Simulation summary

1. RbAcTiO4 (P21/m): r2SCAN mean atomic volume 22.4 Å^3/atom
2. Fe3Ni3Pt2 (Pmmm): r2SCAN mean atomic volume 12.4 Å^3/atom
3. PtC10N2H8Cl4 (P-1): r2SCAN+rVV10 mean atomic volume 13.1 Å^3/atom [lab value: volume 12.78 Å³/atom (150 K, diffraction)]
4. Nb2Co3Ir3 (Amm2): r2SCAN mean atomic volume 13.8 Å^3/atom
5. Th2NpN5 (C2/c): r2SCAN mean atomic volume 15.4 Å^3/atom
6. La2MgNbO6 (R-3): r2SCAN mean atomic volume 12.8 Å^3/atom
7. Y5Ru4Pt (P4/mmm): r2SCAN mean atomic volume 19.8 Å^3/atom
8. Rb2PbCl4 (Pbam): r2SCAN+rVV10 mean atomic volume 33.2 Å^3/atom